Simulation summary

Ru₃RhPt₂ intermetallic (space group #156) / LDA / volume 13.8 Å³ per atom
CdSn2S3 (space group I4/mmm), I4mm order / r²SCAN+rVV10 / volume 23.2 Å³ per atom
Ti2V2CN3 (space group Cmmm) / GFN1-xTB (tight binding) / volume 8.4 Å³ per atom
Cu2InAlO4 (space group P2/m), at 4.5 GPa / LDA / volume 11.2 Å³ per atom
SrPbZn₂O₂S₂ (space group #156) / LDA+U / volume 18.2 Å³ per atom
tin lead silicide (SnPb₁₂Si) (space group #160) / r²SCAN / volume 39.8 Å³ per atom
Hf₄ZrS₈Te₂ (space group #12), at 1.5 gigapascals / rev-vdW-DF2 / volume 23.2 Å³ per atom
chromium molybdenum arsenide (CrMoAs₂) (space group #26), at 8 gigapascals / HSE06 / volume 14.2 Å³ per atom
RbLi₂BrCl₂ (space group #71), ε_[010] = +1.6%, uniaxial / r²SCAN+rVV10 / volume 24.0 Å³ per atom
C5H7N3O3 (space group P21/c), at 4 GPa / rVV10 / volume 7.8 Å³ per atom; vs measured: C5H7N3O3 (P21/c) at ambient pressure: volume 9.42 Å³/atom (90 K, diffraction)
FePt₂Ag intermetallic (space group #123) / LDA / volume 14.1 Å³ per atom
TaTiCoIn intermetallic (space group #99) / LDA (remark: doubtful) / volume 15.4 Å³ per atom
Ti3Cu (space group Pm-3m), -1% biaxial strain in the (110) plane / PBEsol / volume 14.9 Å³ per atom; vs measured: unstrained Ti3Cu (P4/mmm): volume 15.53 Å³/atom (diffraction)
Ni₃AuSn₃ intermetallic (space group #8) / MACE-MPA-0 (machine-learned potential) / volume 17.6 Å³ per atom
scandium indium yttrium nitride (Sc₄InY₂N₇) (space group #166), at 4.5 gigapascals / MACE-MPA-0 (machine-learned potential) / volume 12.3 Å³ per atom
LaW₂SiGeC (space group #99) / r²SCAN / volume 16.7 Å³ per atom
Xe (space group #229) / LDA / volume 50.5 Å³ per atom
Ru3Ni3Ge2Si2 (space group Cm), +0.5% biaxial strain in the (010) plane / SevenNet-l3i5 (machine-learned potential) / volume 14.4 Å³ per atom
TiNbO4 (space group C2/m) / SevenNet-0 (machine-learned potential) / volume 13.3 Å³ per atom
ZrNbO4 (space group R-3m), +1% uniaxial strain along [0001] / r²SCAN / volume 10.7 Å³ per atom
beta-Ti₃Au / MACE-MPA-0 (machine-learned potential) / volume 16.5 Å³ per atom; vs measured: volume 16.54 Å³/atom (diffraction)
In2AlGaP2As2 (space group P1) / r²SCAN / volume 24.2 Å³ per atom
FrCs₃H₄O₄ (space group #1), P1 ordering, 45% unlike pairs / PBEsol / volume 17.8 Å³ per atom
strontium silver silicide (SrAg₆Si₂) (space group #123) / LDA / volume 17.7 Å³ per atom
yttrium titanium fluoride (YTiF₆) (space group #225), -1% (110) biaxial strain / PET-OMat-S (machine-learned potential) / volume 18.0 Å³ per atom
HfRhPb intermetallic (space group #62) / HISS / volume 19.9 Å³ per atom
Hf₂Co₃Ga intermetallic (space group #166) / PBEsol / volume 13.8 Å³ per atom
lanthanum nickel sulfide (La₃Ni₂S₆) (space group #139) / PET-MAD-S 1.6 (machine-learned potential) / volume 21.8 Å³ per atom
lithium bismuth niobium oxide (LiBi₄Nb₃O₁₄) (space group #15) / HSE06 / volume 13.6 Å³ per atom; vs measured: volume 13.56 Å³/atom (293 K, diffraction)
Ge₂Sn₂S₅Se₃ (space group #156), at 2 gigapascals / r²SCAN+D3(BJ) / volume 21.3 Å³ per atom
Al₈As₃Sb₅ (space group #160), R3m ordering, 12% unlike pairs / PBEsol / volume 26.9 Å³ per atom
NaLaTi2O6 (space group P4/mmm), +2% biaxial strain in the (100) plane / PBEsol / volume 11.9 Å³ per atom